{"compound": "ordered Sb2Se1.5Te1.5", "space_group": "Pm", "method": "PBE+D3(BJ)", "volume [Å³ per atom]": 29.2}
{"compound": "L12 ScAl3", "space_group": "Pm-3m", "system": "at 4 GPa", "method": "DFT (PBE)", "volume [Å³ per atom]": 16.6}
{"compound": "divanadium pentasulfide", "space_group": "I4/mmm", "system": "under 1.5 GPa", "method": "DFT (PBE)", "volume [Å³ per atom]": 28.4}
{"compound": "ordered Al0.75Ga0.25N", "space_group": "P6_3mc", "method": "PET-OMAD-S (machine-learned potential)", "volume [Å³ per atom]": 10.7}
{"compound": "AlGaV2Se8", "space_group": "C2", "system": "-0.75% biaxial strain in the (001) plane", "method": "CHGNet 0.3.0 (machine-learned potential)", "volume [Å³ per atom]": 28.4}
{"compound": "K2NaCl3", "space_group": "I4/mmm", "system": "-2% biaxial strain in the (001) plane", "method": "PBE+D3(BJ)", "volume [Å³ per atom]": 27.0}
{"compound": "ZrNbCN", "space_group": "P4/mmm", "method": "DFT (PBEsol)", "volume [Å³ per atom]": 11.4}
{"compound": "α-cristobalite SiO2", "space_group": "P41212", "system": "at 1.5 GPa", "expt.": "SiO2 (P41212) at ambient pressure: volume 14.35 Å³/atom (diffraction)", "method": "PBE+D3(BJ)-ATM", "volume [Å³ per atom]": 13.0}
{"compound": "Ti3PtSi4", "space_group": "Pm", "system": "+0.5% [010] uniaxial strain", "method": "PET-OMat-S (machine-learned potential)", "volume [Å³ per atom]": 15.0}
{"compound": "Ba2HfNbO6", "space_group": "P4/mmm", "system": "under 8 GPa", "method": "DFT (PBEsol)", "volume [Å³ per atom]": 13.4}
{"compound": "Na2TaNbO6", "space_group": "R-3", "method": "MACE-MPA-0+D3(BJ) (machine-learned potential)", "volume [Å³ per atom]": 12.0}
{"compound": "germanium carbide", "space_group": "R-3m", "method": "DFT (PBE)", "volume [Å³ per atom]": 12.8}
{"compound": "SrTaO2Se", "space_group": "P4/mmm", "method": "PET-OMat-S (machine-learned potential)", "volume [Å³ per atom]": 17.6}
{"compound": "fluorite-type cobalt disilicide", "system": "-2% [111] uniaxial strain", "expt.": "unstrained CoSi2 (Fm-3m): volume 12.87 Å³/atom (diffraction)", "method": "GFN1-xTB (tight binding)", "volume [Å³ per atom]": 13.6}
{"compound": "rock-salt potassium fluoride", "expt.": "volume 19.11 Å³/atom (diffraction)", "method": "PET-OMAD-S (machine-learned potential)", "volume [Å³ per atom]": 18.7}
{"compound": "CaSrO4", "space_group": "I422", "system": "-1.5% uniaxial strain along [001]", "method": "DFT (PBEsol)", "volume [Å³ per atom]": 12.2}
{"compound": "MnZn", "space_group": "Pm-3m", "expt.": "volume 14.47 Å³/atom (diffraction)", "method": "PET-OMat-S (machine-learned potential)", "volume [Å³ per atom]": 13.6}
{"compound": "theta-dinickel silicide", "space_group": "P6_3/mmc", "expt.": "volume 10.22 Å³/atom (diffraction)", "method": "PW91", "volume [Å³ per atom]": 11.0}
{"compound": "ruthenium monoaluminide", "space_group": "P-6m2", "expt.": "RuAl (Pm-3m): volume 13.39 Å³/atom (diffraction)", "method": "rSCAN", "volume [Å³ per atom]": 13.9}
{"compound": "AuCoSnF7", "space_group": "Cmcm", "method": "PBE+U", "volume [Å³ per atom]": 14.0}
{"compound": "TiCrN2", "space_group": "P-3m1", "system": "-1% biaxial strain in the (0001) plane", "method": "DFT (PBEsol)", "volume [Å³ per atom]": 8.8}
{"compound": "pyrochlore Tm2Mn2O7", "method": "PBE+U", "volume [Å³ per atom]": 11.2}
{"compound": "IrCoAl2", "space_group": "P4/mmm", "method": "MACE-MPA-0 (machine-learned potential)", "volume [Å³ per atom]": 12.7}
{"compound": "Ti4W3IrSi8", "space_group": "Pm", "system": "under 12 GPa", "method": "PET-OMAD-S (machine-learned potential)", "volume [Å³ per atom]": 13.3}